Simulation summary

## NiSbTe4 in #10
DFT (PBE) results
lattice constant a: 5.452 angstrom
lattice constant b: 4.060 angstrom
c-axis length: 7.462 angstrom

## Zn6S2Se3Te in #156
DFT (PBEsol) results
lattice constant a: 3.966 angstrom
c-axis length: 19.56 angstrom

## AlGa3As4 (aluminum gallium arsenide) in #115
DFT (LDA) results
lattice constant a: 3.976 angstrom
c-axis length: 11.23 angstrom
volumetric mass density: 5.012 g/cm^3
mean nearest-neighbor separation: 2.433 angstrom
Al–neighbour distance averaged over the 4 closest atoms: 2.438 angstrom

## 6H-SiC in P63mc, N substituting for C (site 2 of 3), 1 in 24
DFT (PBE) results
lattice constant a: 3.090 angstrom
c-axis length: 15.15 angstrom
average nearest-neighbor distance at the 4-coordinate dopant site: 1.927 angstrom
volume change per atom: -0.441 %

## ScInN2 (scandium indium nitride) in #6
DFT (r2SCAN) results
lattice constant a: 4.592 angstrom
lattice constant b: 4.591 angstrom
c-axis length: 7.262 angstrom

## W2Mo2S7Te in #156, niobium-for-tungsten substitution (next to 6 S), 1 in 6
PBE+D3(BJ) results
lattice constant a: 3.207 angstrom
c-axis length: 24.42 angstrom
average nearest-neighbor distance at the 6-coordinate dopant site: 2.449 angstrom
volume change per atom: 0.275 %

## Pb4S3Se in #65, aluminum-for-lead substitution (next to 5 S and 1 Se), under +1.5% of biaxial strain in the (001) plane ({110} on the underlying cubic axes), 12.5% Al
DFT (PBE) results
lattice constant a: 8.703 angstrom
lattice constant b: 12.31 angstrom
c-axis length: 4.202 angstrom
average nearest-neighbor distance at the 6-coordinate dopant site: 2.807 angstrom
volume change per atom: -0.907 %

## NaLiNb2O6 (sodium lithium niobium oxide) in #146, ruthenium-for-niobium substitution (site 2 of 2), 1 in 8
DFT (PBE) results
lattice constant a: 5.379 angstrom
c-axis length: 13.90 angstrom
average nearest-neighbor distance at the 3-coordinate dopant site: 1.901 angstrom
volume change per atom: -1.222 %

## InGaSb2 (indium gallium antimonide) in #156
DFT (PBEsol) results
lattice constant a: 4.455 angstrom
c-axis length: 7.352 angstrom

## TaSi2 (tantalum silicide) in #153, aluminum-for-silicon substitution, 1 in 18
DFT (r2SCAN) results
lattice constant a: 4.789 angstrom
c-axis length: 6.582 angstrom
average nearest-neighbor distance at the 14-coordinate dopant site: 2.855 angstrom
volume change per atom: 0.684 %

## Cu2InAlO4 (copper indium aluminum oxide) in #164
DFT (PBEsol) results
lattice constant a: 3.068 angstrom
c-axis length: 11.58 angstrom

## A15 V3Sn in Pm-3n
DFT (PBE) results
lattice constant a: 4.963 angstrom
measured: a = 4.96 Å (X-ray diffraction)

## CuClBr in #8
PBE+D3(BJ) results
lattice constant a: 7.076 angstrom
lattice constant b: 3.383 angstrom
c-axis length: 6.586 angstrom
volumetric mass density: 4.333 g/cm^3
mean nearest-neighbor separation: 2.332 angstrom
β (conventional cell): 119.6 °

## ZnCd3O4 (zinc cadmium oxide) in #215
DFT (r2SCAN) results
lattice constant a: 4.954 angstrom

## hcp Co in #194, substitutional zinc, 4.17% Zn
DFT (PBEsol) results
lattice constant a: 2.462 angstrom
c-axis length: 3.983 angstrom
average nearest-neighbor distance at the 12-coordinate dopant site: 2.484 angstrom
volume change per atom: 0.748 %

## W2SSe3 in P3m1, V substituting for W (next to 3 S and 3 Se), 1 in 8
r2SCAN+D3(BJ) results
lattice constant a: 3.273 angstrom
c-axis length: 12.73 angstrom
average nearest-neighbor distance at the 6-coordinate dopant site: 2.425 angstrom
volume change per atom: -0.757 %

## tetragonal SnF2
DFT (PBEsol) results
lattice constant a: 5.051 angstrom
volumetric mass density: 4.985 g/cm^3
measured: SnF2 (C2/c): density 4.85 g/cm³ (293 K)

## Sc2Ge2S5 in P-3m1, Mg substituting for Sc, 1 in 8
rev-vdW-DF2 results
lattice constant a: 3.754 angstrom
c-axis length: 15.22 angstrom
average nearest-neighbor distance at the 6-coordinate dopant site: 2.723 angstrom
volume change per atom: -0.153 %

## BaPbZr2O6 (barium lead zirconium oxide) in #25, strontium-for-barium substitution, 1 in 4
DFT (PBE) results
lattice constant a: 4.203 angstrom
lattice constant b: 8.407 angstrom
c-axis length: 4.258 angstrom
average nearest-neighbor distance at the 12-coordinate dopant site: 2.962 angstrom
volume change per atom: -0.485 %

## Sr in #225, substitutional barium, 1 in 27
DFT (PBEsol) results
lattice constant a: 5.943 angstrom
average nearest-neighbor distance at the 12-coordinate dopant site: 4.220 angstrom
volume change per atom: 0.222 %

## W2C in Pbcn
DFT (PBEsol) results
lattice constant a: 4.709 angstrom
lattice constant b: 6.048 angstrom
c-axis length: 5.183 angstrom
measured: a = 4.719, b = 6.017, c = 5.181 Å (single crystal, single-crystal X-ray diffraction, on the paper's own axes)

## Pb2SSe in #166
DFT (PBE) results
lattice constant a: 4.319 angstrom
c-axis length: 21.16 angstrom
volumetric mass density: 7.654 g/cm^3
mean nearest-neighbor separation: 3.036 angstrom
separation of the closest pair of atoms: 3.016 angstrom

## WGeSi in #65
DFT (PBE) results
lattice constant a: 4.654 angstrom
lattice constant b: 8.075 angstrom
c-axis length: 4.649 angstrom
volumetric mass density: 10.82 g/cm^3
mean nearest-neighbor separation: 2.651 angstrom
separation of the closest pair of atoms: 2.604 angstrom

## HfZr3CN3 in #47
DFT (r2SCAN) results
lattice constant a: 3.256 angstrom
lattice constant b: 4.589 angstrom
c-axis length: 6.536 angstrom